Calculated properties

ordered Si0.5Ge0.5 [Imm2] was studied in PBEsol, where its lowest optical phonon at the zone centre (negative if imaginary) equals 96.17 cm⁻¹. Within LDA, zinc silicon nitride [R3m] ((0001) biaxial strain, ε = -1.2%) is found to have an energy relative to the unstrained cell of 3.985 meV/atom and a mean in-plane stress, positive in tension of -5.315 GPa. Within PBEsol, GaNi3 [Pm-3m] is found to have an energy of formation of -0.3 eV/atom. Bi2SSeTe [R3m] was studied in PBE+D3(BJ), where its calculated band gap equals 0.8 eV. Within PBEsol, InAlAsBi [Pmm2] is found to have an energy of formation of -0.1 eV/atom. Within PBEsol, Mg5CdSe6 [P3m1] is found to have a volume of 27 Å³/atom. Within TPSS, TaNb4VN6 [P4/mmm] (at 10 GPa) is found to have a density of states within about 0.4 eV of the Fermi level of 0.479 states/eV per atom, a spin polarisation near the Fermi level of 7.50 % and a largest spin moment on one atom of 1.029 μB. NiCo2Ru6Nb3 [Pmm2] was studied in PBE, where its longest distance from Ru to its first shell of neighbours equals 2.764 Å. Within PBE+D3(BJ), PbCu2P2Cl2 [Fmm2] is found to have an energy of formation of -0.2 eV/atom. LiNaO [P6_3/mmc] was studied in HSEsol, where its calculated smallest direct gap equals 5.061 eV. Within HSE06, rock-salt strontium telluride is found to have a calculated band gap of 2.6 eV. Experiment gives it a smallest direct gap of 3.6 eV (optical spectroscopy). Within PET-MAD-S 1.6 (machine-learned potential), wurtzite InSb [P63mc] (+2% biaxial strain in the (10-10) plane) is found to have a volume of 36 Å³/atom. Measurements on unstrained InSb (F-43m) find a volume of 34.12 Å³/atom (diffraction). Within revTPSS, YSiGeNbO8 [I-4m2] is found to have a calculated band gap of 2.9 eV. ordered Mg0.5Zn0.5GeO3 [R3] was studied in PW91 (remark: doubtful: it includes the strain energy of another functional's geometry), where its energy of formation equals -1.9 eV/atom. Within PBE, Cd2AsF [R3m] (under 2 GPa pressure) is found to have a volume of 20 Å³/atom. IrCoHfSi2 [Cmme] was studied in PET-OMat-S (machine-learned potential), where its lowest optical phonon at the zone centre (negative if imaginary) equals 62.50 cm⁻¹.